DFT results

## CuTeSe (P3m1)
DFT (r2SCAN) results
ρ: 7.16 g/cm^3
cohesive energy: 2.91 eV atom⁻¹
density of states at the Fermi level: 0.498 per eV per atom

## TcSb (P63/mmc)
PET-OMAD, quasi-harmonic to first order (on a structure that the potential relaxed and DFT didn't) results
orientationally averaged coefficient of linear thermal expansion α at 300 K from a machine-learned interatomic potential: 5.6 ×10⁻⁶ K⁻¹
linear thermal expansivity α averaged over 300–1000 K with a machine-learned force field: 5.9 ×10⁻⁶ K⁻¹
Grüneisen γ (300 K, ML potential): 1.26
axial thermal expansivity along a at T = 300 K using a machine-learned force field: 4.2 ×10⁻⁶ K⁻¹
linear thermal expansion coefficient along the b axis at 300 K from a machine-learned potential: 4.2 ×10⁻⁶ K⁻¹
α_c (300 K, MLIP): 8.5 ×10⁻⁶ K⁻¹

## HfSeS (P-3m1), temperature: 300
Boltzmann equation in PET-MAD (on a structure that the potential relaxed and DFT didn't) results
phonon MFP at 50% of cumulative κ_L at 300 K from the Boltzmann transport equation with an MLIP: 72.4 nm

## CsAuSe2 (P4/mbm)
DFT (r2SCAN) results
magnetic moment per atom: 0.00 μB/atom

## K5(NO2)(OH)4 (P1)
HSE06+D3 results
average volume per atom: 14.5 Å^3/atom

## Pd4Cu3Zn (Im-3m)
DFT (r2SCAN) results
ρ(300 K) for 8 nm × 8 nm wire from r2SCAN: 27.5 μΩ cm

## LaGa2Al2 (I4/mmm)
r2SCAN+rVV10 results
magnetic moment per atom: 0.00 μB/atom

## MgBeF4 (C2/m)
DFT (r2SCAN) results
calculated electronic band gap: 7.65 eV

## K2BiH (Pnma)
DFT (r2SCAN) results
average volume per atom: 33.6 Å^3/atom

## Cu3In3Se4Br4 (P-4)
r2SCAN+rVV10 results
formation energy: -0.63 eV atom⁻¹

## HgPtSeS (Cm)
hybrid DFT (HSE06) results
formation energy: -0.39 eV atom⁻¹

## UTiNb2O10 (Fddd)
DFT (r2SCAN) results
static dielectric constant ε_0: 37.4

## CaPd3P (P4/nmm)
DFT (r2SCAN) results
average volume per atom: 17.6 Å^3/atom

## rock-salt KBr (Fm-3m)
r2SCAN+rVV10 results
average volume per atom: 35.0 Å^3/atom
expt.: volume 35.69 Å³/atom (diffraction)

## Hg2Ge2O5 (C2)
hybrid DFT (HSE06) results
formation energy: -1.21 eV atom⁻¹

## La2Ni2Sn (Immm)
DFT (r2SCAN) results
ρ: 7.67 g/cm^3
energy above the convex hull of competing phases: 46 meV per atom
cohesive energy: 4.62 eV atom⁻¹
density of states at the Fermi level: 0.45 per eV per atom

## La2Tl2Te (P63/mmc)
r2SCAN+rVV10 results
average volume per atom: 32.5 Å^3/atom

## HfTiMoB2 (Amm2)
DFT (r2SCAN) results
magnetic moment per atom: 0.00 μB/atom

## HgTh2N2 (I4/mmm)
DFT (r2SCAN) results
formation energy: -1.51 eV atom⁻¹

## K3Pt2H8 (P4/mmm)
r2SCAN+rVV10 results
average volume per atom: 15.3 Å^3/atom

## TiBr2 (P-3m1)
r2SCAN+rVV10 results
formation energy: -1.36 eV atom⁻¹
expt.: formation enthalpy -407 kJ/mol (298 K)

## SrTa2N2 (P-3m1)
DFT (r2SCAN) results
calculated electronic band gap: 0.00 eV

## Re2H (P-3m1)
PBEsol, Reuss's bound at 300 K results
PBEsol Reuss bulk modulus K_R at 300 K: 361 GPa

## CsBiO2 (C2/c)
r2SCAN+rVV10 results
magnetic moment per atom: 0.00 μB/atom